CaZnSbF(101) surface (P4/nmm, no. 129), top layer Sb, then ZnF, from the bulk band edges by HSE → electron affinity 3.65 eV
CdInAsS (R3m, no. 160), H at an interstitial site (H(i)) by r2SCAN+rVV10 with HSE06 band edges → (+/0) defect level above the top of the valence band 0.91 eV, (+/0) defect level below the bottom of the conduction band 0.01 eV
Ag2MgSnS4 (I-4), neutral Ag vacancy, site 2a at 0 0 0, Ag-rich by r²SCAN → formation energy before geometry optimization 1.46 eV
D019 Fe3Ge (P63/mmc, no. 194) by r²SCAN → average volume per atom 12.3 A^3/atom; vs experiment: volume 12.21 Å³/atom (diffraction)
Y(SeO3)F (P21/m, no. 11), C dopant on an O site (C(O)), site 2e at 0.08 0.25 0.48, in the growth that favours it most by r2SCAN with HSE06 band edges (remark: further charges may be stable) → formation energy ΔE_f with the Fermi level at the center of the bandgap 7.12 eV
Ba5TeSe4(105) surface (Immm, no. 71), top layer Ba5TeSe4, then Ba5TeSe4, from the bulk band edges by r2SCAN+rVV10 → electron affinity 2.43 eV
Bi2Si2O7(110) surface (C2/m, no. 12), top layer O, then O and Bi, from the bulk band edges by HSE → ionization potential 7.02 eV
Ga4Sb3As (P-43m, no. 215), vacancy on the Ga sublattice (V(Ga)), in the growth that favours it most by r2SCAN+rVV10 with HSE06 band edges (remark: further charges may be stable) → formation energy ΔE_f with the Fermi level at the center of the bandgap 2.21 eV
Pd4S (P-421c), dilute Si solute by r²SCAN (remark: it replaces S; with a chemical potential of -1.09 eV for the replaced atom) → E_sol relative to the pure solute element -2.25 eV
2H-tungsten disulphide, Li at an interstitial site (Li(i)), in the growth that favours it most by r2SCAN+rVV10 with HSE06 band edges → formation energy ΔE_f with the Fermi level at the center of the bandgap 0.70 eV
sinoite (disilicon dinitride oxide), N–F complex (N(O)–F(O)) by HSE → (+/0) defect level above the top of the valence band 1.46 eV, (+/0) defect level below the bottom of the conduction band 5.15 eV
K2LiAlP2 (Ibam, no. 72), P interstitial (P(i)) by HSE → (+/0) defect level above the top of the valence band 1.08 eV, (+/0) defect level below the bottom of the conduction band 1.57 eV, (0/-) defect level above the top of the valence band 1.14 eV, (0/-) defect level below the bottom of the conduction band 1.50 eV